DFT results

At the HISS level, the $\mathrm{W_{Ga}}$ defect in chalcopyrite copper gallium selenide (1-in-8 replacement) shows a calculated largest eigenvalue gap in the neighborhood of the Fermi level of 1.223 eV, a calculated HOMO-LUMO gap of 1.223 eV, a M$_{tot}$ per cell of 1 μB and a max. atomic spin moment m$_{s}$ of 0.685 μB. When undoped CuGaSe2 (chalcopyrite, I-42d) is measured, the band gap is 1.7 eV.
At the hybrid DFT (HSE06) level, the $\mathrm{O_{S}}$ defect in Ag$_{3}$SbS$_{2}$Se$_{2}$ (No. 5) (1-in-8 replacement) (remark: doubtful) shows a calculated largest eigenvalue gap in the neighborhood of the Fermi level of 1.008 eV.
According to HLE17, the $\mathrm{Bi_{Te}}$ defect (6-fold site) in La$_{2}$Te$_{3}$MoO$_{12}$ (No. 62) (1-in-12 replacement) has a calculated largest eigenvalue gap in the neighborhood of the Fermi level of 1.734 eV and a calculated HOMO-LUMO gap of 0.832 eV.
At the hybrid DFT (HSE06) level, wurtzite indium(III) antimonide shows a calculated largest eigenvalue gap in the neighborhood of the Fermi level of 0.393 eV and a calculated HOMO-LUMO gap of 0.393 eV. Experimentally, InSb (F-43m) has a band gap of 0.17 eV (298 K).
According to HISS, chalcopyrite magnesium silicon arsenide has a calculated largest eigenvalue gap in the neighborhood of the Fermi level of 2.062 eV and a calculated HOMO-LUMO gap of 2.062 eV. Experiment gives MgSiAs2 (I-42d) an optical gap of 1.83 eV (at an unstated temperature).
According to r2SCAN+rVV10, the $\mathrm{Hg_{In}}$ defect in ordered Sc$_{0.5}$In$_{0.25}$Ga$_{0.25}$N (No. 160) (1-in-4 replacement) has a calculated largest eigenvalue gap in the neighborhood of the Fermi level of 0.987 eV and a calculated HOMO-LUMO gap of 0.000 eV.
At the hybrid DFT (HSE06) level, ZnAs2 (P21/c) shows a calculated largest eigenvalue gap in the neighborhood of the Fermi level of 0.902 eV and a calculated HOMO-LUMO gap of 0.902 eV. In experiments on it, the band gap is 0.92 eV.
At the hybrid DFT (HSE06) level, the $\mathrm{Se_{Te}}$ (q = 0) defect in SrLaAgSeTe$_{2}$ (No. 63) (cell size N$_{atoms}$ = 36) shows a calculated largest eigenvalue gap in the neighborhood of the Fermi level of 1.714 eV and a calculated HOMO-LUMO gap of 1.714 eV.
According to hybrid DFT (HSE06), NaNbS$_{6}$ (No. 9) has a calculated largest eigenvalue gap in the neighborhood of the Fermi level of 2.564 eV and a calculated HOMO-LUMO gap of 2.564 eV.
According to hybrid DFT (HSE06), the $\mathrm{In_{Zn}}$ defect in Cu$_{2}$ZnSiSSe$_{3}$ (No. 8) (1-in-4 replacement) has a calculated largest eigenvalue gap in the neighborhood of the Fermi level of 1.010 eV and a calculated HOMO-LUMO gap of 0.000 eV.
At the hybrid DFT (HSE06) level, Cd$_{4}$Zn$_{3}$SeTe$_{6}$ (No. 160) shows a calculated largest eigenvalue gap in the neighborhood of the Fermi level of 1.388 eV and a calculated HOMO-LUMO gap of 1.388 eV.
According to HISS, Ag substituting for Na (site 1 of 2) in Na2LiTlCl6 (R3) (1 in 6) has a calculated largest eigenvalue gap in the neighborhood of the Fermi level of 3.682 eV and a calculated HOMO-LUMO gap of 3.682 eV.
According to hybrid DFT (HSE06), a nanosheet of beryllium selenide has a calculated largest eigenvalue gap in the neighborhood of the Fermi level of 3.975 eV and a calculated HOMO-LUMO gap of 3.975 eV.
At the hybrid DFT (HSE06) level, dicopper trioxide (No. 43) shows a calculated largest eigenvalue gap in the neighborhood of the Fermi level of 1.674 eV and a calculated HOMO-LUMO gap of 1.674 eV.
At the DFT (r2SCAN) level, the $\mathrm{V_{O}}$ (q = 0) defect in hexagonal LaH$_{3}$O$_{3}$ (cell size N$_{atoms}$ = 28) shows a calculated largest eigenvalue gap in the neighborhood of the Fermi level of 4.013 eV and a calculated HOMO-LUMO gap of 4.013 eV.
According to DFT (r2SCAN), the $\mathrm{Ga_{S}}$ (q = 0) defect in a sheet of ordered GaTe$_{0.5}$S$_{0.5}$ (cell size N$_{atoms}$ = 48) has a calculated largest eigenvalue gap in the neighborhood of the Fermi level of 1.262 eV and a calculated HOMO-LUMO gap of 0.000 eV.